Calculated properties

When TaWS3Te [No. 156] is calculated with rev-vdW-DF2, the unit cell dimension a is 3.339 angstrom and the length of lattice vector c is 12.61 angstrom.
We ran PBE on Hg_{Al} in ordered In0.5Ga0.25Al0.25P [No. 160] (site fraction 1/4) and found that its unit cell dimension a is 4.061 angstrom, its length of lattice vector c is 40.09 angstrom, its ⟨d⟩ from the doped site to its 4 NNs is 2.562 angstrom and its change in average atomic volume is 1.250 %.
When Cu substituting for Ru in B2 AlRu [Pm-3m] (1 in 16) is calculated with PBE, the unit cell dimension a is 3.002 angstrom, the ⟨d⟩ from the doped site to its 8 NNs is 2.648 angstrom and the change in average atomic volume is -0.146 %.
We ran r2SCAN on N_{O} in B3 ZnO (6.25% N substitution) and found that its unit cell dimension a is 4.561 angstrom, its ⟨d⟩ from the doped site to its 4 NNs is 1.929 angstrom and its change in average atomic volume is -0.204 %.
When Al_{Ga} in GaP (gallium phosphide) [No. 119] (+2.4% (001) epitaxial strain, dopant fraction 1/16) is calculated with PBEsol, the unit cell dimension a is 3.936 angstrom, the length of lattice vector c is 5.321 angstrom, the ⟨d⟩ from the doped site to its 4 NNs is 2.381 angstrom and the change in average atomic volume is 0.067 %.
When MgZnSiO4 [I212121] is calculated with PBEsol, the unit cell dimension a is 6.516 angstrom, the unit-cell edge length b is 6.831 angstrom and the length of lattice vector c is 7.134 angstrom.
When N_{O} (next to 1 Mg and 3 Zn) in ordered Mg0.5Zn0.5O [No. 156] (2.78% N substitution) is calculated with r2SCAN, the unit cell dimension a is 3.269 angstrom, the length of lattice vector c is 5.112 angstrom, the ⟨d⟩ from the doped site to its 4 NNs is 1.999 angstrom and the change in average atomic volume is 0.176 %.
We ran PBE+D3(BJ) on As substituting for Se (site 1 of 2) in InGa3Te2Se2 [P3m1] (25% As) and found that its unit cell dimension a is 3.986 angstrom, its length of lattice vector c is 16.06 angstrom, its ⟨d⟩ from the doped site to its 3 NNs is 2.462 angstrom and its change in average atomic volume is -1.911 %.
We ran PBEsol on N_{O} (6-fold site) in hexagonal La2O3 (+1.5% (0001) epitaxial strain, dopant fraction 1/18) and found that its unit cell dimension a is 3.963 angstrom, its length of lattice vector c is 5.970 angstrom, its ⟨d⟩ from the doped site to its 6 NNs is 2.745 angstrom and its change in average atomic volume is 0.497 %.
When a free-standing 2D crystal of NbS2 (niobium sulfide) is calculated with PBEsol, the unit cell dimension a is 3.301 angstrom and the geometric thickness (center to center of the outermost atoms) is 3.116 angstrom.
When HgTiN2 (mercury titanium nitride) [No. 156] is calculated with PBE, the unit cell dimension a is 3.430 angstrom and the length of lattice vector c is 5.770 angstrom.
When TaMoS4 (tantalum molybdenum sulfide) [No. 187] is calculated with PBE+D3(BJ), the unit cell dimension a is 3.228 angstrom and the length of lattice vector c is 12.01 angstrom.
Experimentally, ZrNI (R-3m) has a = 3.718, c = 31.381 Å (single crystal, single-crystal X-ray diffraction). When ZrNI [R-3m] is calculated with r²SCAN+D3(BJ), the unit cell dimension a is 3.723 angstrom and the length of lattice vector c is 31.51 angstrom.
Experiment gives WO3 (P6/mmm) a = 7.298, c = 3.899 Å (powder, diffraction). When hexagonal WO3 [P6/mmm] is calculated with r2SCAN, the unit cell dimension a is 7.404 angstrom and the length of lattice vector c is 3.808 angstrom.
We ran PBE+D3(BJ) on Ga_{Sn} in SnPtTe4 (tin platinum telluride) [No. 10] (site fraction 1/4) and found that its unit cell dimension a is 5.371 angstrom, its unit-cell edge length b is 4.122 angstrom, its length of lattice vector c is 7.191 angstrom, its ⟨d⟩ from the doped site to its 6 NNs is 2.853 angstrom and its change in average atomic volume is -1.689 %.
In experiments on CrSb2 (Pnnm), a = 6.027, b = 6.874, c = 3.272 Å (diffraction, on the paper's own axes) and the density is 7.24 g/cm³ (loellingite). We ran PBEsol on CrSb2 (chromium antimonide) [No. 58] and found that its unit cell dimension a is 6.032 angstrom, its unit-cell edge length b is 6.762 angstrom, its length of lattice vector c is 3.143 angstrom, its volumetric mass density is 7.656 g/cm³, its average nearest-neighbor distance ⟨dNN⟩ is 2.655 angstrom and its shortest interatomic contact is 2.655 angstrom.